First-principles data

crystal; symmetry; system; method; remark; result; experiment
L10-ordered MnGa(110) slab; -; -; DFT (r2SCAN); -; E_vac − E_F 4.44 eV; -
MgAl2BiSbTe; P3m1; -; hybrid DFT (HSE06); -; calculated band-gap energy 1.20 eV; -
TaOsP(112) slab; Pnma; -; DFT (r2SCAN); -; surface energy per unit area 2.02 J/m²; -
MgHgS2; R-3m; -; HSEsol; -; mean atomic volume 23.7 Å^3/atom; -
LiCuO2; R-3m; -; hybrid DFT (HSE06); -; "maximum atomic magnetic moment μ_max 1.08 μ_B; volume magnetization μ_0M 0.00 T; energy by which FM order is favored over the best competing order -5 meV per magnetic atom"; -
Ta8CN7; Fm-3m; -; DFT (r2SCAN); -; calculated band-gap energy 0.00 eV; -
Mn2TaGa; Fm-3m; -; DFT (r2SCAN); -; "maximum atomic magnetic moment μ_max 3.13 μ_B; volume magnetization μ_0M 1.01 T; abs((N_↑ − N_↓)/(N_↑ + N_↓)) at E_F 6 %; energy by which FM order is favored over the best competing order 91 meV per magnetic atom"; -
Ba2TiO4(100) slab; Fmm2; -; DFT (PBEsol); -; VBM depth below vacuum 3.39 eV; -
MgHfZrN3; C2/m; -; DFT (r2SCAN); -; "smallest principal value of ħω_p 4.73 eV; intermediate-to-maximum principal plasma frequency ratio 0.91; flat-surface solar absorptance 50 %; visible light transmittance of a film 200 nm thick 7 %; quasi-static Q_LSPR (−ε_1/ε_2) at 555 nm 0.00; 555 nm reflectivity 10 %"; -
BaSnSeS2; Pnma; -; HSE06+D3; -; "calculated lowest direct bandgap 1.52 eV; calculated energy gap including spin-orbit interaction 1.05 eV; calculated density 5.42 g cm⁻³; energy above the convex hull of competing phases 5 meV/atom"; -
L10 MnPd; P4/mmm; -; DFT (r2SCAN); -; "calculated density 9.09 g cm⁻³; energy above the convex hull of competing phases -79 meV/atom; crystal binding energy relative to isolated atoms 4.21 eV per atom; density of states at the Fermi level 0.12 per eV per atom"; -
AuInAl; R-3m; -; DFT (r2SCAN); -; "width of the spectral range with hyperbolic behavior 0.00 eV; chroma C* 17; CIE L* 74; a* value 5; CIELAB b* -16; smallest principal value of ħω_p 7.45 eV"; -
Zn2AlPN4; I-4; temperature: 300; DFT (r2SCAN); -; "lattice thermal conductivity along the most conductive direction at 300 K (BTE, r2SCAN) 45.99 W/mK; isotopically pure average lattice thermal conductivity at 300 K (r2SCAN, BTE) 43.20 W/mK; relative weight of four-phonon processes in the scattering of heat-conducting phonons at 300 K (r2SCAN Boltzmann transport) 3.9 %; κ-weighted median phonon MFP (r2SCAN, BTE, 300 K) 471.8 nm; a-axis lattice thermal conductivity at 300 K (r2SCAN, phonon BTE) 39.02 W/mK; κ_lat,b (300 K, BTE, r2SCAN) 39.02 W/mK"; -
Y4BrCl3; P3m1; -; r2SCAN+rVV10; the magnetic order is undecided; "maximum atomic magnetic moment μ_max 0.16 μ_B; volume magnetization μ_0M 0.00 T; energy by which FM order is favored over the best competing order 0.0 meV per magnetic atom"; -
Cu4TiSe4; R3m; -; hybrid DFT (HSE06); -; calculated band-gap energy 0.84 eV; Cu4TiSe4 (cubic, sulvanite-related 2x2x2 superstructure, F-43c): band gap = 1.15 eV (film, spectroscopic ellipsometry)
Na6Zn5Mo11N22; P3m1; -; r2SCAN+rVV10; -; "G 102 GPa; Young's modulus (Y) 262 GPa"; -